Task: estimate the DFT-HSE06 result for Pb2Y2ZnW2O12 (R-3) (biaxially strained by +1% in the (0001) plane).
Answer: calculated smallest direct gap 3.725 eV

Q: What does DFT-PBEsol give for calcium metavanadate (C2/m) (-1.5% uniaxial deformation along [010])?
A: The strain energy is 1.297 meV/atom and the uniaxial stress (tension positive) is -2.069 GPa.

Task: estimate the PBEsol+DMFT result for B2 TiRu (Pm-3m).
Answer: largest local d moment surviving at long times in the paramagnet 0.043 Bohr magnetons, largest instantaneous d-shell magnetic moment 1.555 Bohr magnetons and m*/m_band 1.115

Q: What does DFT-r2SCAN give for CsMg3ZnPAs2 (Pmm2)?
A: The length of lattice vector a is 4.276 Å, the lattice constant b is 4.428 Å, the c is 10.69 Å, the volumetric mass density is 3.710 g/cc, the average distance from each atom to its closest neighbor is 2.731 Å and the shortest Zn–X distance (X in the first shell) is 2.491 Å.

Task: estimate the DD-RSH-CAM result for KGaGeO4 (I-4).
Answer: calculated band gap Eg 7.75 eV

Task: estimate the HSE06+D3 result for C6F4I2 (P2_1/c) (pressurized to 2 GPa).
Answer: distance from carbon to the furthest atom in its first coordination sphere 1.382 Å and relative volume change -14.42 %

Task: estimate the vdW-DF-C09 result for BaCu2InSe3S (Cm) (-1.5% uniaxial deformation along [010]).
Answer: electronic density of states near the Fermi level (within about 0.2 eV) 0.400 states/eV per atom

Q: What does DFT-r2SCAN give for Mn3B4 (Immm)?
A: The electronic density of states near the Fermi level (within about 0.2 eV) is 0.320 states/eV per atom, the spin polarization near the Fermi level is -2.05 % and the largest on-site spin moment is 2.404 Bohr magnetons.
In the lab, it shows an ordered moment of 2.92 μB (for Mn, the larger of two Mn sites' saturated moments, by neutron diffraction).

Q: What does HSE12+SOC give for C3H3FN2O3 (P2_1/m) (remark: doubtful)?
A: The directionally averaged hole effective mass (harmonic mean) is 5.177 m_0.

Task: estimate the DFT-PBEsol result for CuInSn (P4mm) (pressurized to 1 GPa).
Answer: mean atomic volume 20.0 A^3/atom

Task: estimate the r²SCAN+D3(BJ) result for Te2Se (P6_3mc) (P63mc symmetry prior to optimization).
Answer: formation enthalpy 0.04 eV atom⁻¹

Q: What does rev-vdW-DF2 give for VSeS (Pm) (alternating spin-up and spin-down (001) planes)?
A: The volumetric mass density is 4.943 g/cc and the average distance from each atom to its closest neighbor is 2.380 Å.

Task: estimate the SCAN result for FrLiHgSe2 (I-4m2).
Answer: formation enthalpy -1.01 eV atom⁻¹

Q: What does DFT-r2SCAN give for In3Ga2BAs6 (P3m1)?
A: The mean atomic volume is 24.2 A^3/atom.

Q: What does DFT-r2SCAN give for V5S4 (I4/m) (-0.5% uniaxial strain along [001])?
A: The ⟨ε⊥⟩ is 0.100 %.

Q: What does rigid-ion Morse (force field) give for SiO2 (P6322) (-1.6% uniaxial strain along [0001]) (remark: doubtful)?
A: The strain energy is 2.735 meV/atom and the uniaxial stress (tension positive) is -3.205 GPa.

Q: What does DFT-r2SCAN give for Fe8Pt6CoPd (P-1) (pressurized to 5 GPa)?
A: The length of lattice vector a is 4.473 Å, the lattice constant b is 7.068 Å, the c is 7.094 Å, the volumetric mass density is 13.88 g/cc, the average distance from each atom to its closest neighbor is 2.505 Å and the shortest Pt–X distance (X in the first shell) is 2.505 Å.

Q: What does DFT-r2SCAN give for Cd3Zn3Se5Te (P3m1) (biaxially strained by +0.8% in the (0001) plane)?
A: The CBM effective mass is 0.11 m_0.

Task: estimate the DFT-PBEsol result for Ba2Au2Zn (C2/m) (biaxially strained by +1.6% in the (001) plane).
Answer: electronic density of states near the Fermi level (within about 0.2 eV) 0.664 states/eV per atom, strain energy 2.315 meV/atom and average in-plane normal stress (+ tensile, − compressive) 0.859 GPa

Task: estimate the HSE06+D3 result for C4H6N2Te2Pb (Pmmn) (at 1 GPa).
Answer: volumetric mass density 3.787 g/cc, average distance from each atom to its closest neighbor 1.301 Å and ⟨dNN⟩ (Pb site, 4-fold coordination) 2.319 Å

Task: estimate the DFT-PBEsol result for MgAl2Se4 (I-42m).
Answer: mean atomic volume 24.7 A^3/atom

Q: What does GFN1-xTB (tight binding) give for B4P3Sb (Amm2)?
A: The Hill-averaged shear modulus GH is 114.1 GPa, the polycrystalline Young's modulus (Hill) is 272.5 GPa, the polycrystalline Poisson's ratio ν (Hill average) is 0.194, the calculated Vickers hardness (empirical relation) is 17.23 GPa and the isotropic aggregate VP is 8.578 km/s.

Q: What does PBEsol+U give for Mg2GdAg (I4/mmm) (pressurized to 3 GPa)?
A: The net spin moment is 0.00 Bohr magnetons per atom.

Task: estimate the r²SCAN-L result for gallium(II) selenide (Fm-3m).
Answer: calculated band gap Eg 0.00 eV
In the lab, GaSe (layered) shows a band gap of 2.05 eV (300 K, direct).

Q: What does DFT-PBEsol give for 1T-tantalum(IV) sulfide (P-3m1) (+2% uniaxial deformation along [11-20])?
A: The electronic density of states near the Fermi level (within about 0.2 eV) is 0.541 states/eV per atom and the Fermi-surface average of vF is 5.042 10⁵ m/s.

Task: estimate the DFT-HSE06 result for Au7In2Ga2 (C2/m) (at 10 GPa).
Answer: calculated band gap Eg 0.00 eV

Task: estimate the DFT (LDA) result for Kr (P63/mmc).
Answer: CBM effective mass 0.40 m_0
When Kr (solid, Fm-3m) is measured, the electron mass is 0.5 m_e (from Wannier series of methyl iodide impurity, impurity absorption spectra).

Task: estimate the DFT-r2SCAN result for MnNiSn (Cmcm).
Answer: mean atomic volume 15.2 A^3/atom

Task: estimate the DFT-PBEsol result for Sn3Si3C4Ge2 (P3m1) (pressurized to 4 GPa).
Answer: electronic density of states near the Fermi level (within about 0.4 eV) 0.141 states/eV per atom

Task: estimate the MACE-MPA-0 (machine-learned potential) result for MnNi2Bi3S6 (C2/m).
Answer: mean atomic volume 21.5 A^3/atom

Task: estimate the EAM (force field) result for Co3Cu2Al (C2/m) (remark: doubtful: it relaxed to a cell whose proportions differ from the given one's by over 8%).
Answer: softest optical mode frequency at q = 0 (negative if unstable) 108.1 cm^-1

Task: estimate the DFT-PBEsol result for Ti2NbCo4Ge4 (Immm) (biaxially strained by +1.5% in the (010) plane).
Answer: mean atomic volume 13.6 A^3/atom